| Compound | Space group | Case | Functional | Remark | Result | measured |
|---|---|---|---|---|---|---|
| Cd2Zn2S3Te | R3m | - | PET-OMat-S (machine-learned potential) | - | bulk elastic modulus 51 GPa | - |
| VNbMo2O10 | P4mm | - | r²SCAN | - | mean density of states in a window of roughly ±0.4 eV centred on EF 0.256 states/eV per atom; DOS spin polarization near EF -10.57 %; largest local spin magnetic moment μ_spin 0.652 Bohr magnetons | - |
| W2ReMoS6Se2 | - | sheet | r²SCAN | doubtful | work function Φ 4.50 eV | - |
| strontium polonide (SrPo) | Fm-3m | - | PBEsol | - | volume 38.6 Å3/atom | volume = 39.23 Å³/atom (diffraction) |
| La3Ru2Zn9 | C2/m | - | PBEsol | - | mean density of states in a window of roughly ±0.4 eV centred on EF 0.623 states/eV per atom | - |
| TiGe | Cmcm | - | optB86b-vdW | doubtful: it includes the strain energy of another functional's geometry | E_f -0.61 eV atom⁻¹ | - |
| V6AlGe | Pm-3 | neutral vacancy on the germanium sublattice (v_Ge), 32-atom simulation cell, with respect to the elemental phases | MACE-MPA-0 (machine-learned potential) | - | defect formation energy 4.09 eV | - |
| Ti2ZnGe3 | - | (110) film, film thickness ~8 Å, plane indexed on the ordered lattice, Zr replacing the outermost Ti atoms | r²SCAN | - | work function Φ 4.01 eV | - |
| Ta5Mo2 | R-3m | (0001) face, 13.0 Å thick film | r²SCAN | - | mean density of states in a window of roughly ±0.2 eV centred on EF 1.135 states/eV per atom | - |
| Mg3Y2Au4 | - | (10-10) film, about 8 Å thick (on the ordered crystal's own axes), with Pd for the outermost Au | HSE12 | - | computed band-gap energy 0.00 eV | - |
| Ba4Zn3F14 | P-62m | - | PBEsol | - | volume 15.1 Å3/atom | - |
| FePt3Ni8 | P2/m | neutral iron on the platinum site (Fe_Pt) (next to 2 Fe and 10 Ni), supercell size: 24 atoms | PBEsol | - | mean density of states in a window of roughly ±0.4 eV centred on EF 1.256 states/eV per atom; DOS spin polarization near EF -48.73 %; total spin magnetic moment of the cell 20.85 Bohr magnetons; largest local spin magnetic moment μ_spin 2.892 Bohr magnetons | - |
| Fe3Al2 | Fdd2 | (100) face, 4.3 Å thick film | r²SCAN | - | computed band-gap energy 0.00 eV | - |
| Fr2HgF2Cl2 | I4/mmm | (100) face, 9.9 Å thick film | PBEsol | - | IP 5.49 eV | - |
| Sr2MgPd3Ge4 | P-4m2 | neutral Mg-on-Ge antisite (site 1 of 3), 30-atom cell, from the pure elements | HSE06 | doubtful: it includes the strain energy of another functional's geometry | defect formation energy -0.27 eV | - |
| Na2Cd2PSb | Cm | - | PBEsol | - | volume 24.2 Å3/atom | - |
| Ag2BrI | P6_3mc | sheet, 1 monolayer | PBE0@PBE | - | computed lowest direct band-gap energy E_dir 3.484 eV | - |
| KDP-type H6AsNO4 | - | tin-on-arsenic substitution (Sn_As), sublattice concentration 1/4 | r²SCAN | - | computed width of the largest electronic gap close to EF 4.107 eV; computed energy of the lowest unoccupied state relative to the highest occupied state 0.000 eV | - |
| Zr3Fe | P4/mmm | - | r²SCAN | - | magnetic moment per atom 0.25 μB/atom | - |
| SrB2PtO6 | R-3 | In substituting for B, 1 in 8 | r2SCAN+rVV10 | - | computed width of the largest electronic gap close to EF 2.364 eV; computed energy of the lowest unoccupied state relative to the highest occupied state 2.364 eV | - |
| ditungsten boride (W2B) | I4/mcm | manganese-on-tungsten substitution (Mn_W), doped with 25% manganese | PBEsol | - | mean density of states in a window of roughly ±0.4 eV centred on EF 0.585 states/eV per atom; DOS spin polarization near EF -7.74 %; total spin magnetic moment of the cell 1.425 Bohr magnetons; largest local spin magnetic moment μ_spin 1.413 Bohr magnetons | - |
| Ca2AgN | Cmcm | (001) face, 14.6 Å thick film | PBEsol | - | surface energy per unit area 0.64 J/m2 | - |
| ZrNb2N | P4/nmm | (100) face, 6.6 Å thick film | MS0 | - | work function Φ 3.41 eV | - |
| K2OsRuO6 | R-3m | - | PET-OMat-S (machine-learned potential) | - | bulk elastic modulus 154 GPa | - |
| R-Nb2O5 | C2/m | H substituting for O (next to 2 Nb), 1 in 30 | HSE06 | - | computed width of the largest electronic gap close to EF 3.530 eV; computed energy of the lowest unoccupied state relative to the highest occupied state 0.000 eV | undoped Nb2O5 (U3O8 type): band gap = 3.3 eV |
| Nb2Pd9Bi | P4/mmm | tungsten-on-niobium substitution (W_Nb), sublattice concentration 1/4 | r2SCAN+SOC | - | substitution energy 2.09 eV | - |
| Pt3Si | Pnma | (100) surface, 13.8 Å film | HSEsol | - | work function Φ 5.10 eV | - |
| V8Mo | I4/mmm | - | HLE17 | - | mean density of states in a window of roughly ±0.2 eV centred on EF 1.731 states/eV per atom | - |
| CoNi3Cu2 | P3m1 | (11-20) surface, 3.7 Å film | HISS | - | work function Φ 4.25 eV | - |
| PdCd | P4/mmm | neutral vacancy on the cadmium sublattice (V_Cd), supercell size: 32 atoms | r²SCAN | - | avg. 1NN radial relaxation around the defect (+ outward, − inward) -0.037 Å; max. displacement of host atoms 0.121 Å | - |
| Ba2CuTeO6 | I4/mmm | niobium-on-tellurium substitution (Nb_Te), sublattice concentration 1/4 | r²SCAN | doubtful: two programs disagree under PBEsol | lattice parameter a 5.776 Å; unit-cell edge length c 7.999 Å; atomic volume change ΔΩ/Ω0 -1.933 % | - |
| Al2PAs | R-3m | antimony-on-arsenic substitution (Sb_As), doped with 5.56% antimony | r2SCAN+SOC | - | mean density of states in a window of roughly ±0.4 eV centred on EF 0.264 states/eV per atom | - |